Calculated properties

alpha-AgVO₃ by hybrid DFT (HSE06) → computed band gap 3.13 eV
TiVO₃ [R3c] by r2SCAN+U+rVV10 → volume 10.3 Å³ per atom
KClO4 [I41/a] by DFT-PBE → volume 16.3 Å³ per atom [experiment: KClO4 (Pnma): volume = 14.80 Å³/atom (120 K, diffraction)]
CsMnInF₆ [F-43m] by r2SCAN+U → energy of formation -2.92 eV per atom